crystal & space group & system & theory & remark & result & lab value \\
\hline
V$_{2}$Si$_{4}$O$_{13}$ & No. 5 & - & r2SCAN+U & - & density ρ 2.34 g cm⁻³ & - \\
CsNaLiBi & No. 164 & - & r2SCAN+rVV10 & - & theoretical smallest direct gap 0.48 eV & - \\
Ge$_{4}$Si$_{4}$B$_{9}$As$_{8}$N$_{9}$ & No. 156 & (01$\bar{1}$3) surface plane & r²SCAN & perhaps lowered by a distortion & surface formation energy 1.06 J/m² & - \\
LiGaSn2O6 & Pnn2 & - & r2SCAN+rVV10 & - & elastic shear modulus 85 GPa; Young's modulus (Y) 218 GPa & - \\
Ac2TeSe & I41/amd & - & r2SCAN+rVV10 & - & elastic shear modulus 24 GPa; Young's modulus (Y) 65 GPa & - \\
tetragonal lithium manganese(III) oxide & - & - & r2SCAN+U & - & mean atomic volume 9.2 Å^3/atom & volume = 9.22 Å³/atom (diffraction) \\
NaHf$_{8}$Cu$_{4}$Si$_{8}$As$_{4}$Te$_{2}$Se$_{2}$Cl & No. 139 & - & r2SCAN+rVV10 & - & mean atomic volume 18.2 Å^3/atom & - \\
Ca2MgSi3 & Pnnm & - & GGA-PBEsol & - & bulk modulus B 59 GPa & - \\
CaY2O4 & Fd-3m & - & r2SCANh & - & magnetic moment 0.00 μB/atom & - \\
SrAu$_{5}$ & No. 191 & - & r²SCAN & - & formation energy per atom -0.48 eV atom⁻¹ & - \\
Ba$_{2}$NbSi$_{2}$ & No. 72 & (010) surface plane & r2SCAN+rVV10 & - & vacuum work function 2.00 eV & - \\
NaTa$_{25}$Te$_{6}$Se$_{4}$ & No. 75 & - & r2SCAN+rVV10 & - & mean atomic volume 21.1 Å^3/atom & - \\